DFT results

At the DFT (PBEsol) level, Sr2EuCaMg2 (I4/mmm) (remark: not the ground state) shows a formation enthalpy of -0.03 eV/atom. According to DFT (PBEsol), ZrNbN2 (Pmma) has a formation enthalpy of -1.56 eV/atom. At the HSE06 hybrid DFT level, Cd2SrAs2 (P-3m1) shows a formation enthalpy of -0.75 eV/atom. According to DFT-LDA, Sc5Co4Ni (P4/mmm) (remark: doubtful: it includes the strain energy of another functional's geometry) has a formation enthalpy of -0.40 eV/atom. At the RPA@r2SCAN level, Ca2LaN2 (R-3m) shows a formation enthalpy of -0.98 eV/atom. According to DFT-LDA, SrTiN2 (P4/nmm) has a formation enthalpy of -1.99 eV/atom. According to PET-OMat-S (machine-learned potential), Mg2CdSc6Zn3 (Cmmm) has a formation enthalpy of -0.25 eV/atom. According to r2SCAN meta-GGA, Nb3Al5As (C2) has a formation enthalpy of -0.35 eV/atom. According to r2SCAN meta-GGA, GaBP2 (Cm) has a formation enthalpy of -0.36 eV/atom. At the rVV10 level, YTeH (C2/m) shows a formation enthalpy of -0.47 eV/atom. At the r2SCAN meta-GGA level, Zn6STe5 (C222) shows a formation enthalpy of -0.61 eV/atom. According to PET-MAD-S 1.6+D3(BJ) (machine-learned potential), AsSeCl (P63mc) has a formation enthalpy of -0.45 eV/atom. At the MS2 level, PtAs2 (Pa-3) (remark: doubtful: it includes the strain energy of another functional's geometry) shows a formation enthalpy of -0.57 eV/atom. In the lab, it shows a formation enthalpy of -176 kJ/mol (give or take 0.051, at 298 K, from decomposition pressures by torsion effusion). According to LAK, Rb2HfCl2Br4 (C2/m) (remark: doubtful: it includes the strain energy of another functional's geometry) has a formation enthalpy of -2.15 eV/atom. At the DFT-LDA level, Rb2LaYTe4 (P2/m) shows a formation enthalpy of -1.44 eV/atom. At the PET-OMAD-S+D3(BJ) (machine-learned potential) level, KAlTe2 (I4/mcm) shows a formation enthalpy of -0.75 eV/atom. According to r2SCAN meta-GGA, ZrFe4Co (R3m) has a formation enthalpy of -0.15 eV/atom. At the r2SCAN meta-GGA level, IrClBr3 (Cc) (remark: doubtful: it includes the strain energy of another functional's geometry) shows a formation enthalpy of -0.47 eV/atom. According to r2SCAN meta-GGA, RbLuO2 (P63/mmc) has a formation enthalpy of -2.96 eV/atom. According to AM05, Mg3Zn3Se4Te2 (P3m1) (remark: doubtful: it includes the strain energy of another functional's geometry) has a formation enthalpy of -0.82 eV/atom. At the r2SCAN meta-GGA level, Na2PbSe2O8 (R-3m) shows a formation enthalpy of -1.26 eV/atom. At the DFT (PBEsol) level, BVO4 (I41/amd) shows a formation enthalpy of -2.30 eV/atom. At the r2SCAN meta-GGA level, AgIn2PS2 (I-4m2) shows a formation enthalpy of -0.50 eV/atom. According to SevenNet-l3i5 (machine-learned potential), Mg6La4LiAg (Fmm2) has a formation enthalpy of -0.11 eV/atom.